crystal  symmetry  functional  remark  result  measured
tetragonal Ti<sub>2</sub>CrRh  P4/mmm  r2SCAN  the magnetic order is undecided  max. atomic moment 1.62 μB; net magnetization 0.17 T; absolute value of the spin polarization at E<sub>F</sub> 59 %; energy gain of the FM state over the most stable alternative spin configuration 0.0 meV per magnetic atom  -
tetragonal Cu<sub>2</sub>MnI<sub>4</sub>  I-42m  r2SCAN+U  -  max. atomic moment 4.53 μB; net magnetization 0.00 T; energy gain of the FM state over the most stable alternative spin configuration -1 meV per magnetic atom  -
hexagonal Nb<sub>2</sub>Fe<sub>3</sub>Ga  P6<sub>3</sub>/mmc  r2SCAN  -  max. atomic moment 2.41 μB; net magnetization 0.00 T; absolute value of the spin polarization at E<sub>F</sub> 0.00 %; energy gain of the FM state over the most stable alternative spin configuration -34 meV per magnetic atom  -
triclinic Y<sub>5</sub>V<sub>2</sub>O<sub>12</sub>  P-1  r2SCAN+U  -  max. atomic moment 0.40 μB; net magnetization 0.00 T; energy gain of the FM state over the most stable alternative spin configuration -4 meV per magnetic atom  -
alpha-CuV<sub>2</sub>O<sub>6</sub>  P-1  r2SCAN+rVV10  -  max. atomic moment 0.65 μB; net magnetization 0.00 T; energy gain of the FM state over the most stable alternative spin configuration -10 meV per magnetic atom  ordered moment 0.72 μB (for Cu, assuming one of two possible magnetic structures, extrapolated to 0 K, by neutron diffraction, on a powder)
orthorhombic Zr<sub>3</sub>Mn<sub>4</sub>Si<sub>4</sub>  Immm  r2SCAN  -  max. atomic moment 2.97 μB; net magnetization 0.00 T; absolute value of the spin polarization at E<sub>F</sub> 0.00 %; energy gain of the FM state over the most stable alternative spin configuration -67 meV per magnetic atom  -
cubic Fe<sub>11</sub>Si<sub>5</sub>  Pm-3m  r2SCAN  the magnetic order is undecided  max. atomic moment 2.81 μB; net magnetization 1.09 T; absolute value of the spin polarization at E<sub>F</sub> 39 %; energy gain of the FM state over the most stable alternative spin configuration 15 meV per magnetic atom  -
hexagonal Fe<sub>3</sub>Ru  P-6m2  r2SCAN  -  max. atomic moment 3.06 μB; net magnetization 0.00 T; absolute value of the spin polarization at E<sub>F</sub> 0.00 %; energy gain of the FM state over the most stable alternative spin configuration -61 meV per magnetic atom  -